crystal  symmetry  case  lab value  functional  remark  result
Cd4S2SeTe  R3m  -  -  LAK  -  calculated band gap 0.55 eV
In2NP  P3m1  -  -  DFT (PBEsol)  without LO-TO splitting  highest zone-center phonon 486 cm-1
CaHgCl4  -  sheet  -  MACE-MPA-0 (machine-learned potential)  -  lowest optical phonon at the zone centre (negative if imaginary) -33.09 cm⁻¹
SnCSe4  C2/m  -  -  DFT (PBEsol)  -  volume 23.8 Å³/atom
Be₂MgZn₂O₅ (beryllium magnesium zinc oxide)  #8  -  -  DFT (PBEsol)  -  electron effective mass 0.35 m_e
In₅Ga₃P₃Sb₅  #6  -  -  WC  -  calculated band gap 0.00 eV
monoclinic Ba₂BiTaO₆  -  -1% (100) biaxial strain  -  WC  -  volume 15.5 Å³/atom
Mn6ZnSnC2  P4/mmm  -  MnSn0.166667Zn0.166667C0.333333 (alloy, Pm-3m): saturation moment per atom = 0.192 μB (1.8 K, isothermal magnetization M(H))  DFT (PBE)  -  magnetic moment 0.82 μB/atom
ferroelectric LiNbO3  R3c  -  band gap = 4.0 eV (trigonal)  HSE06@PBE  -  calculated band gap 5.45 eV
InAlB₂N₄  #156  lattice fixed to that of GaAlB₂N₄  -  DFT (PBEsol)  -  mean distance to the nearest neighbour 1.644 Å; mean distance from the In site to its 4 nearest neighbours 1.988 Å
Al₄PAs₂Sb  #156  -  -  hybrid DFT (HSE06)  -  calculated band gap 1.13 eV
Hf₄CN₃  #12  initial structure: C2/m, variant 1  -  r2SCAN+rVV10  doubtful: it includes the strain energy of another functional's geometry  formation energy -1.90 eV/atom
Pd₃Fe intermetallic  #221  lattice fixed to that of Ni₃Fe  unstrained Pd3Fe (Cu3Au type, Pm-3m): ordered moment = 2.7 μB (for Fe)  DFT (PBE)  -  density of states within about 0.2 eV of the Fermi level 0.966 states/eV per atom; mean Fermi velocity 3.284 10⁵ m/s; spin polarisation near the Fermi level -48.20 %; largest spin moment on one atom 2.804 μB
lutetium orthotantalate  #115  -  -  DFT (PBE)  -  formation energy -3.12 eV/atom
W₅MoN₆ (tungsten molybdenum nitride)  #187  +1% (0001) biaxial strain  -  PET-OMat-S (machine-learned potential)  -  volume 10.4 Å³/atom
MnFeGe₄ (manganese iron germanide)  #97  -1% (100) biaxial strain  -  DFT (PBE)  -  density of states within about 0.2 eV of the Fermi level 0.499 states/eV per atom; spin polarisation near the Fermi level -26.38 %; largest spin moment on one atom 1.584 μB